{"compound": "monoclinic ordered Sc3Al0.5Ga0.5Si2", "space_group": "C2/m", "method": "DFT-PBEsol", "formation energy [eV per atom]": -0.74}
{"compound": "orthorhombic NaKAuP", "space_group": "Ama2", "method": "DFT-PBEsol", "calculated smallest direct gap [eV]": 0.887}
{"compound": "Y2CoSn3", "space_group": "Cm", "method": "DFT (r2SCAN)", "resistivity at 300 K [μΩ cm]": 79.0}
{"compound": "trigonal Ga3NPAs", "space_group": "P3m1", "system": "at p = 15 GPa", "method": "HLE17", "calculated band gap [eV]": 0.00}
{"compound": "hexagonal ScPd2Zn3", "space_group": "P6/mmm", "method": "HSEsol", "calculated band gap [eV]": 0.00}
{"compound": "tetragonal Hf2RhNiCu2Al2", "space_group": "P-4m2", "method": "DFT (r2SCAN)", "formation energy [eV per atom]": -0.59}
{"compound": "orthorhombic Si4C3Ge", "space_group": "Pmm2", "system": "-1% (001) biaxial strain", "method": "MS-B86bl", "remark": "doubtful", "energy relative to the unstrained cell [meV/atom]": 2.528}
{"compound": "tetragonal FeNi2Cu", "space_group": "P4/mmm", "method": "DFT-PBEsol", "formation energy [eV per atom]": -0.01}
{"compound": "rhombohedral ordered Cd0.75Zn0.25S0.5Te0.5", "space_group": "R3m", "method": "HSE12", "calculated band gap [eV]": 1.24}
{"compound": "tetragonal MgSc2Zr", "space_group": "P4mm", "method": "LAK", "volume [Å³ per atom]": 24.6}
{"compound": "orthorhombic Ba2CaS3", "space_group": "Immm", "method": "hybrid DFT (HSE06)", "calculated smallest direct gap [eV]": 3.218}
{"compound": "rhombohedral Lu2SbTe", "space_group": "R3m", "method": "DFT (r2SCAN)", "resistivity times mean free path, ρλ (in the basal plane) [10⁻¹⁶ Ω m²]": 17.48, "resistivity times mean free path, ρλ (along c) [10⁻¹⁶ Ω m²]": 67.42}
{"compound": "trigonal MgSnSe2", "space_group": "P-3m1", "method": "DFT-PBEsol", "volume [Å³ per atom]": 23.8}
{"compound": "Cs4TeSeS4", "space_group": "Cm", "method": "PET-OMat-S (machine-learned potential)", "shear modulus (Hill average) [GPa]": 5.50, "Young's modulus (Hill average) [GPa]": 14.26, "highest zone-centre vibration of the computed cell [cm⁻¹]": 359.5, "Poisson's ratio (Hill average)": 0.298, "longitudinal speed of sound in a polycrystal [km/s]": 2.254, "transverse speed of sound in a polycrystal [km/s]": 1.209}
{"compound": "rhombohedral TlHF2", "space_group": "R-3m", "system": "[0001] axis strained uniaxially by +0.5%", "method": "DFT-PBEsol", "remark": "doubtful: two programs disagree under PBEsol", "static dielectric constant": 14.8}
{"compound": "tetragonal LaNiO2", "space_group": "P4/mmm", "system": "-1.6% (001) biaxial strain", "method": "DFT-PBEsol", "density of states within about 0.2 eV of the Fermi level [states/eV per atom]": 0.315, "mean Fermi velocity [10⁵ m/s]": 5.008, "spin polarisation near the Fermi level [%]": -5.46, "largest spin moment on one atom [μB]": 0.090, "energy relative to the unstrained cell [meV/atom]": 9.030, "mean in-plane stress, positive in tension [GPa]": -7.079}
{"compound": "rhombohedral AlSiSe", "space_group": "R-3m", "method": "r2SCAN+rVV10", "mean electron effective mass [electron masses]": 0.66}
{"compound": "monoclinic CaLa2Co2", "space_group": "P2/m", "method": "OFR2", "density of states within about 0.4 eV of the Fermi level [states/eV per atom]": 1.226}
{"compound": "tetragonal TiPdIrAu", "space_group": "I-4m2", "method": "DFT (r2SCAN)", "resistivity times mean free path, ρλ (in the basal plane) [10⁻¹⁶ Ω m²]": 18.13, "resistivity times mean free path, ρλ (along c) [10⁻¹⁶ Ω m²]": 9.547}
{"compound": "orthorhombic germanium(II) selenide", "space_group": "Pmn21", "method": "hybrid DFT (HSE06)", "calculated smallest direct gap [eV]": 1.112, "observed": "GeSe (Pnma): smallest direct gap = 1.15 eV (single crystal, room-temperature absorption)"}
{"compound": "orthorhombic BaPb3S4", "space_group": "Cmmm", "method": "DFT (r2SCAN)", "volume [Å³ per atom]": 28.2}
{"compound": "orthorhombic AlBNP", "space_group": "Pmc21", "system": "+3% (100) biaxial strain", "method": "SCAN+rVV10", "volume [Å³ per atom]": 12.0}
{"compound": "purple plague (AuAl2)", "space_group": "Fm-3m", "method": "hybrid DFT (HSE06)", "formation energy [eV per atom]": -0.46, "observed": "formation enthalpy = -30.2 kcal/mol (298 K)"}
{"compound": "tetragonal zinc orthogermanate", "space_group": "I-42m", "method": "hybrid DFT (HSE06)", "formation energy [eV per atom]": -1.62}